First-principles data

Q: What does PBE give for Ge2TiO6 (space group I4/mmm) (remark: doubtful)?
A: The electronic density of states near the Fermi level (within about 0.2 eV) is 0.057 states/eV per atom.

Q: What does PBEsol give for La2AuGe3Si3 (space group Amm2) (at 2 GPa)?
A: The electronic density of states near the Fermi level (within about 0.2 eV) is 0.259 states/eV per atom.

Task: estimate the PBE result for CuAu-type NiPt.
Answer: electronic density of states near the Fermi level (within about 0.2 eV) 1.477 states/eV per atom, mean Fermi velocity ⟨vF⟩ 3.224 10⁵ m/s, spin polarization near EF -55.07 %, highest spin magnetic moment among all atomic sites 0.737 Bohr magnetons, orientationally averaged unscreened plasma frequency 6.931 eV and Drude ħω_p (ab-plane component) 7.070 eV
In experiments on Ni0.5Pt0.5 (alloy, Fm-3m), the ordered moment is 0.28 μB (for Ni, magnetic diffuse neutron scattering).

Task: estimate the PBEsol result for MoP (space group I41md) (on the lattice of TaP).
Answer: electronic density of states near the Fermi level (within about 0.2 eV) 0.656 states/eV per atom, mean Fermi velocity ⟨vF⟩ 3.780 10⁵ m/s, shear modulus (VRH average) 98.75 GPa, isotropic Young's modulus in the Voigt–Reuss–Hill (VRH) scheme 245.4 GPa, C11 292.1 GPa and C12 104.2 GPa

Q: What does PBE give for NiZnSe2 (space group R-3m) (-0.8% biaxial strain in the (0001) plane)?
A: The electronic density of states near the Fermi level (within about 0.2 eV) is 0.613 states/eV per atom, the mean Fermi velocity ⟨vF⟩ is 5.014 10⁵ m/s, the E(ε) − E(0) is 0.877 meV/atom and the average in-plane stress (tensile positive) is -1.066 GPa.

Q: What does PBEsol give for BaPd5 (space group P6/mmm)?
A: The electronic density of states near the Fermi level (within about 0.2 eV) is 0.936 states/eV per atom, the shear modulus (VRH average) is 49.47 GPa, the isotropic Young's modulus in the Voigt–Reuss–Hill (VRH) scheme is 130.8 GPa, the C11 is 165.7 GPa, the C12 is 86.15 GPa and the C13 is 96.63 GPa.

Q: What does optB86b-vdW give for CrFeAlSb (space group P21) (+2% uniaxial strain along [001]) (remark: doubtful: the average over energy may be far from the value at the Fermi level itself, and can even change the other way)?
A: The electronic density of states near the Fermi level (within about 0.2 eV) is 0.672 states/eV per atom and the spin polarization near EF is -23.74 %.

Task: estimate the WC result for TiTaSi2 (space group Pmm2) (on the lattice of TiMoSi2).
Answer: electronic density of states near the Fermi level (within about 0.2 eV) 0.535 states/eV per atom and mean Fermi velocity ⟨vF⟩ 4.846 10⁵ m/s